{"compound": "ordered Zr0.5Ti0.5O2", "space_group": "I-4m2", "system": "(1 0 0) slab, t_film = 3.9 Å", "method": "PBE", "electron affinity (EA) [eV]": 3.64}
{"compound": "wurtzite indium(III) antimonide", "space_group": "P63mc", "system": "(11-20) slab, t_film = 4.7 Å", "method": "PBE", "electron affinity (EA) [eV]": 3.61, "lab value": "InSb (phase not stated): electron affinity = 4.59 eV (77 K)"}
{"compound": "wurtzite boron monophosphide", "system": "(11-20) slab, t_film = 4.8 Å", "method": "HSE06@PBE", "electron affinity (EA) [eV]": 5.21}
{"compound": "ordered PtSe0.25S1.75", "system": "Br replacing S (site 1 of 3) in a sheet, 1-in-21 replacement", "method": "HSE06", "remark": "doubtful", "electron affinity (EA) [eV]": 4.88}
{"compound": "ordered Mg0.5Cd0.5Se", "space_group": "R3m", "system": "(11-20) slab, t_film = 10.8 Å", "method": "r2SCAN", "electron affinity (EA) [eV]": 3.84}
{"compound": "Ge2 S1 Se3 Sn2", "space_group": "Pm", "system": "2D sheet, 2L", "method": "rev-vdW-DF2", "remark": "doubtful", "electron affinity (EA) [eV]": 4.26}
{"compound": "Hf1 Se6 Ti1 Zr1", "space_group": "R3", "system": "2D sheet, 1 ML", "method": "PBE+D3(BJ)", "electron affinity (EA) [eV]": 5.23}
{"compound": "O5 Ta1 V1", "space_group": "P21/m", "system": "2D sheet, 2L", "method": "PBEsol", "electron affinity (EA) [eV]": 6.76}
{"compound": "ordered In0.5Ga0.5P", "space_group": "P3m1", "system": "(11-20) slab, t_film = 6.1 Å", "method": "AM05", "electron affinity (EA) [eV]": 4.22}
{"compound": "Bi1 Sb1 Te3", "space_group": "P21/m", "system": "2D sheet, 1 ML", "method": "LDA", "electron affinity (EA) [eV]": 4.52}
{"compound": "orthorhombic tin(II) selenide", "space_group": "Pnma", "system": "2D sheet, 1 ML", "method": "HSE06@PBE", "electron affinity (EA) [eV]": 3.23, "lab value": "SnSe (orthorhombic (GeS-type, Pnma)): electron affinity = 4.03 eV ((100) face, photoemission plus optical absorption)"}
{"compound": "2H-WSSe", "space_group": "P63mc", "system": "sheet, 2 layers", "method": "HSE06@PBE", "remark": "doubtful", "electron affinity (EA) [eV]": 4.37}
{"compound": "ordered PbS0.5Se0.5", "space_group": "P4/mmm", "system": "(1 1 0) slab, t_film = 9.0 Å", "method": "PBE", "electron affinity (EA) [eV]": 3.62}
{"compound": "Pt1 Se6 Sn1 Ti1", "space_group": "Cm", "system": "2D sheet, 2L", "method": "LDA", "electron affinity (EA) [eV]": 5.16}
{"compound": "cadmium(II) oxide", "space_group": "P42/mnm", "system": "(1 0 0) slab, t_film = 6.1 Å", "method": "PBE+D3", "electron affinity (EA) [eV]": 4.66}
{"compound": "boron antimonide", "system": "(110)-oriented film, ca. 8 Å thick", "method": "LDA", "electron affinity (EA) [eV]": 4.73}
{"compound": "ordered WSe1.5S0.5", "space_group": "Cm", "system": "2D sheet, 2L", "method": "HSE06@PBE", "remark": "doubtful", "electron affinity (EA) [eV]": 3.76}
{"compound": "scandium sesquiselenide", "space_group": "Pnma", "system": "(0 1 0) slab, t_film = 5.7 Å", "method": "PBE", "electron affinity (EA) [eV]": 4.56}
{"compound": "Al2 Ga2 In1 Sb5", "space_group": "Imm2", "system": "(1 0 0) slab, t_film = 8.9 Å", "method": "PBE", "electron affinity (EA) [eV]": 3.90}
{"compound": "Pt1 S2 Se2 Sn1", "system": "2D sheet", "method": "revPBE", "electron affinity (EA) [eV]": 4.53}
{"compound": "Ga4 In2 S3 Se3", "system": "2D sheet", "method": "PBEsol", "remark": "doubtful", "electron affinity (EA) [eV]": 4.08}
{"compound": "zinc blende gallium(III) phosphide", "space_group": "F-43m", "system": "(1 1 0) slab, t_film = 3.9 Å", "method": "HSE06@PBE", "electron affinity (EA) [eV]": 3.44, "lab value": "electron affinity = 3.74 eV ((110) face, photoemission ionisation energy less the band gap)"}
{"compound": "rhombohedral bismuth triselenide", "system": "2D sheet, 3L", "method": "PBEsol+D3(BJ)", "electron affinity (EA) [eV]": 5.22}
{"compound": "ordered Cd0.5Hg0.5Te", "space_group": "P3m1", "system": "(11-20) slab, t_film = 6.9 Å", "method": "PBEsol+D3(BJ)", "electron affinity (EA) [eV]": 3.62}
{"compound": "α-stannous oxide", "space_group": "P4/nmm", "system": "2D sheet, 3L", "method": "PBEsol", "electron affinity (EA) [eV]": 3.91, "lab value": "SnO (P4/nmm): electron affinity = 3.8 eV (printed film about 4 nm thick, UPS)"}
{"compound": "Cd1 Hg1 Se1 Te1", "space_group": "R3m", "system": "(11-20) slab, t_film = 4.5 Å", "method": "HSEsol", "electron affinity (EA) [eV]": 3.51}
{"compound": "Br1 Cu1 Te1", "space_group": "Fddd", "system": "2D sheet, 1 ML", "method": "PBE+D3(BJ)", "electron affinity (EA) [eV]": 4.24}
{"compound": "Mo2 S6 W1", "system": "neutral Mo-on-W antisite in a sheet, supercell size: 36 atoms", "method": "LDA", "electron affinity (EA) [eV]": 4.42}
{"compound": "Al1 Ga1 La2 O6", "space_group": "R-3", "system": "(11-20) slab, t_film = 5.4 Å", "method": "PBE+D3(BJ)", "electron affinity (EA) [eV]": 2.45}
{"compound": "rhombohedral germanium monoselenide", "system": "2D sheet, 2L", "method": "LDA", "remark": "doubtful", "electron affinity (EA) [eV]": 3.89, "lab value": "GeSe (Pnma): electron affinity = 4.27 eV (ionisation energy less the band gap)"}
{"compound": "NaSbSeTe", "space_group": "R3m", "system": "(11-20) surface, 10.6 Å film", "method": "PBE+D3(BJ)", "electron affinity (EA) [eV]": 3.79}
{"compound": "Hf2 I1 Mg1 N3", "space_group": "P4/mmm", "system": "(1 1 0) slab, t_film = 4.5 Å", "method": "PBE", "electron affinity (EA) [eV]": 3.55}